Computed values

DFT (PBEsol) run on CuP2 [P21/c], +2.4% [010] uniaxial strain finished: theoretical band gap = 0.75 eV; vs measured: unstrained CuP2 (P21/c): band gap 1.51 eV (optical absorption edge at room temperature)
HSE06 hybrid DFT run on CdMgCl4, sheet, +3.2% biaxial strain in its plane finished: theoretical band gap = 5.48 eV
r2SCAN meta-GGA run on CsCuBr3 [C2221], under biaxial strain of -1.5% in the (010) plane, other dimensions fixed finished: theoretical band gap = 0.29 eV; vs measured: unstrained CsCuBr3 (orthorhombic, face-sharing octahedral dimers, C2221): band gap 1.8 eV (powder, 300 K, diffuse reflectance UV-Vis)
SCAN run on ordered W0.25Mo0.75 [P2/m], +1.5% [100] uniaxial strain finished: theoretical band gap = 0.00 eV
r2SCAN meta-GGA run on Y4AgHg2In [R-3m], shear strain of +2.25% between the [0001] and [11-20] directions finished: theoretical band gap = 0.00 eV
SCAN run on AlIn3N4 [Cm] finished: theoretical band gap = 0.67 eV
r2SCAN meta-GGA run on Ni8In3Bi [P-6m2], under 6 GPa finished: theoretical band gap = 0.00 eV
HSE06+D4 run on CuAlSSe [R3m], -2.25% biaxial strain in the (11-20) plane (remark: doubtful: the step to a band edge, which was taken from another method's bands, may not hold here) finished: theoretical band gap = 0.98 eV